Simulation summary

orthorhombic Zn₂CdO₃ (space group Cmc2₁, orthorhombic) by DFT-PBE → lowest optical-branch frequency at the BZ center (negative for an imaginary mode) 72.58 cm^-1
GdPtBi (space group F-43m) by CHGNet 0.3.0 (machine-learned potential) → lowest optical-branch frequency at the BZ center (negative for an imaginary mode) 71.41 cm^-1
orthorhombic TiWCN (space group Pmm2, orthorhombic) by PET-MAD-S 1.6 (machine-learned potential) → lowest optical-branch frequency at the BZ center (negative for an imaginary mode) 235.0 cm^-1
rhombohedral CdMgSSe (space group R3m, rhombohedral) by MACE-MPA-0+D3(BJ) (machine-learned potential) → lowest optical-branch frequency at the BZ center (negative for an imaginary mode) 41.73 cm^-1
GaN, under biaxial strain of +2.4% in the (112̄0) plane by DFT-PBE → lowest optical-branch frequency at the BZ center (negative for an imaginary mode) 136.2 cm^-1
cubic CuCoNi₂ (space group F4̄3m, cubic) by SevenNet-l3i5 (machine-learned potential) → lowest optical-branch frequency at the BZ center (negative for an imaginary mode) 167.3 cm^-1
hexagonal LiNiGa (space group P6̄2m, hexagonal) by PET-OMat-S (machine-learned potential) → lowest optical-branch frequency at the BZ center (negative for an imaginary mode) -29.75 cm^-1
wurtzite GaP, ε_[112̄0] = +1.2%, uniaxial by DFT-PBE → lowest optical-branch frequency at the BZ center (negative for an imaginary mode) 76.70 cm^-1
monoclinic Cd₂Mg₂S₃Se (space group Cm, monoclinic) by SevenNet-l3i5 (machine-learned potential) → lowest optical-branch frequency at the BZ center (negative for an imaginary mode) 48.68 cm^-1
monoclinic Hf₂NbNiSi₄ (space group Pm, monoclinic) by MACE-MPA-0 (machine-learned potential) → lowest optical-branch frequency at the BZ center (negative for an imaginary mode) 87.73 cm^-1
epsilon-MoO₃, ε_[010] = +1.6%, uniaxial by DFT (LDA) → lowest optical-branch frequency at the BZ center (negative for an imaginary mode) 99.49 cm^-1
rhombohedral Hg₄SSeTe₂ (space group R3m, rhombohedral) by MACE-MPA-0 (machine-learned potential) → lowest optical-branch frequency at the BZ center (negative for an imaginary mode) 20.45 cm^-1
MoSe₂, two-dimensional structure by revPBE → lowest optical-branch frequency at the BZ center (negative for an imaginary mode) 154.6 cm^-1
cubic Na₂O (space group Pn3̄m, cubic), in the Ag₂O lattice by RPBE → lowest optical-branch frequency at the BZ center (negative for an imaginary mode) -75.02 cm^-1
HfO2 (space group P42/nmc), +2% uniaxial strain along [001] by DFT (LDA) → lowest optical-branch frequency at the BZ center (negative for an imaginary mode) 99.29 cm^-1
orthorhombic CoPt₂Ni (space group Pmm2, orthorhombic) by EAM (force field) → lowest optical-branch frequency at the BZ center (negative for an imaginary mode) 80.33 cm^-1
orthorhombic TiSi (space group Cmmm, orthorhombic) by PET-OMat-S (machine-learned potential) → lowest optical-branch frequency at the BZ center (negative for an imaginary mode) 143.6 cm^-1
GeSe, two-dimensional structure, in-plane strain: -1%, biaxial by DFT-PBE → lowest optical-branch frequency at the BZ center (negative for an imaginary mode) 73.93 cm^-1
trigonal LaScO₃ (space group P3m1, trigonal) by DFT-PBE → lowest optical-branch frequency at the BZ center (negative for an imaginary mode) 124.5 cm^-1, mean electronic dielectric constant ε∞ 4.949, directionally averaged long-wavelength refractive index 2.225, linear birefringence (e-ray index minus o-ray index) -0.054 [experimental value: LaScO3 (Pnma): refractive index 2.15 (film, ellipsometry at 400 nm)]
trigonal InGaAlSb₃ (space group P3m1, trigonal) by MACE-MPA-0 (machine-learned potential) → lowest optical-branch frequency at the BZ center (negative for an imaginary mode) 36.85 cm^-1
gamma-GaSe (space group R3m) by r²SCAN+D3(BJ) → lowest optical-branch frequency at the BZ center (negative for an imaginary mode) 59.07 cm^-1
rhombohedral Zr₃V₂CN₄ (space group R3̄m, rhombohedral) by PET-OMat-S (machine-learned potential) → lowest optical-branch frequency at the BZ center (negative for an imaginary mode) 99.10 cm^-1
hexagonal close-packed Zr, under biaxial strain of +2% in the (101̄0) plane by DFT-PBE → lowest optical-branch frequency at the BZ center (negative for an imaginary mode) 72.14 cm^-1
tetragonal WNi (space group P4/mmm, tetragonal) by DFT-PBEsol → lowest optical-branch frequency at the BZ center (negative for an imaginary mode) 174.6 cm^-1